Crystal, Symmetry, System, Theory, Volume [Å³ per atom], experimental value
PbSnO3, Pm-3m, at 20 GPa, GGA-PBE, 12.6, PbSnO3 (Fd-3m) at ambient pressure: volume = 15.39 Å³/atom (diffraction)
cubic CNb, -, biaxially strained by +2.4% in the (001) plane, r²SCAN, 11.7, unstrained CNb (Fm-3m): volume = 11.16 Å³/atom (diffraction)
BiFO, R3̄m, biaxially strained by -1.2% in the (0001) plane, GGA-PBEsol, 15.1, unstrained BiFO (P4/nmm): volume = 14.57 Å³/atom (diffraction)
MgZnCl4, P2/m, -, PBEsol+D3, 21.0, -
Ca₃PSb, Pmm2, biaxially strained by -2.25% in the (010) plane, GGA-PBEsol, 32.6, -
C₂Ge₂Si₃Sn, Cmm2, -, PET-OMat-S (machine-learned potential), 16.7, -
BaPbZr₂O₆ (barium lead zirconium oxide), Amm2, -, MACE-MPA-0+D3(BJ) (machine-learned potential), 15.0, -
SnAsO3, Fm-3m, -, GGA-PBEsol, 12.2, -